Compound  Space group  Case  Theory  Theoretical smallest direct gap [eV]  experiment
δ-GaSe  -  freestanding sheet, 3-layer  HSE06@PBE  2.120  GaSe (P63mc): band gap = 2.3 eV (film, 3 layers, 77 K, scanning tunnelling spectroscopy)
ZnMg2O3  #139  (001) face, 19.0-Å-thick slab  PBE0@PBE  5.534  -